- CaZnCl4, sheet, +3% biaxial strain in its plane: revPBE+D3 computed Eg (direct) 4.173 eV
- BeO (F4̄3m, cubic), biaxially strained by -0.8% in the (111) plane: r²SCAN computed Eg (direct) 8.613 eV; vs lab value: unstrained BeO (P63mc): band gap = 10.5 eV (300 K, average over anisotropy)
- ordered Sn₀.₅Si₀.₅C (P4̄m2, tetragonal): PBE0 computed Eg (direct) 3.562 eV
- cubic O₂Zr (Fm3̄m, cubic): GGA-PBEsol computed Eg (direct) 3.763 eV; vs lab value: O2Zr (monoclinic, P21/c): smallest direct gap = 5.3 eV (electron energy loss spectroscopy)
- O₃P₂ (Fd3̄m, cubic): HSE06@PBE computed Eg (direct) 5.526 eV
- SSn (P6₃mc, hexagonal): GW (G0W0 from PBE) computed Eg (direct) 0.933 eV; vs lab value: SSn (orthorhombic, Pnma): smallest direct gap = 1.3 eV
- orthorhombic BaSi₂: rSCAN computed Eg (direct) 1.093 eV; vs lab value: BaSi2 (Pnma): smallest direct gap = 1.39 eV (film, 500 nm, 295 K, direct absorption edge from photocurrent spectrum)
- ordered PbS₀.₅Se₀.₅, two-dimensional (2D) nanosheet, +4% uniaxial strain along the shortest lattice vector: LDA computed Eg (direct) 1.121 eV
- BaSrHfTiO6 (Pmmm), -3% uniaxial strain along [001]: GW (G0W0 from PBE) computed Eg (direct) 3.877 eV
- ordered Ge₀.₁₂₅Si₀.₈₇₅ (Pmm2, orthorhombic), [100], [010] shear strain component = +3%: GFN1-xTB (tight binding) computed Eg (direct) 0.443 eV
- Li₂MoO₆Sn (R3, rhombohedral): HSE computed Eg (direct) 3.555 eV
- AgAl₃Cu₂O₆ (C2/m, monoclinic), biaxially strained by -0.5% in the (001) plane: revPBE+D3(BJ) computed Eg (direct) 2.142 eV
- Li2AsPS6 (Cm), +1% biaxial strain in the (100) plane: GW (G0W0 from PBE) computed Eg (direct) 3.241 eV
- SiO2 (C2), at 2.5 GPa: HSE06@PBE computed Eg (direct) 7.620 eV; vs lab value: SiO2 (P42/mnm) at ambient pressure: optical gap = 8.75 eV (single crystal, 290 K, optical absorption threshold)
- AlB₅N₆ (P6̄2m, hexagonal): GFN1-xTB (tight binding) computed Eg (direct) 2.214 eV
- Ruddlesden–Popper Ba₃O₇Sn₂: r²SCAN computed Eg (direct) 2.950 eV
- Y4Sc3InN8 (P2/m), -2% uniaxial strain along [001]: GGA-PBE computed Eg (direct) 0.333 eV
- cubic Cl₂Sr: HSE06@PBE computed Eg (direct) 6.847 eV; vs lab value: band gap = 7.5 eV (Cl K and L2)
- GeBi3SbTe7 (P3m1): HSE03 (remark: doubtful: the step to a band edge, which was taken from another method's bands, may not hold here) computed Eg (direct) 0.527 eV
- AlAsINa (Fmmm, orthorhombic), biaxially strained by -0.5% in the (010) plane: HSE06@PBE computed Eg (direct) 2.112 eV
- Al₃AsPSb (Cm, monoclinic), biaxially strained by +3% in the (001) plane: GGA-PBE computed Eg (direct) 1.026 eV
- tetragonal O₃PbTi, uniaxial strain ∥ [110]: +0.75%: GW (G0W0 from LDA) computed Eg (direct) 4.411 eV
- O₆Si₂Sn (C2, monoclinic), under an applied pressure of 3 GPa: PBE0 computed Eg (direct) 6.125 eV
- Cs₂F₂H₂Mg (I4/mmm, tetragonal): GW (G0W0 from PBEsol) computed Eg (direct) 6.234 eV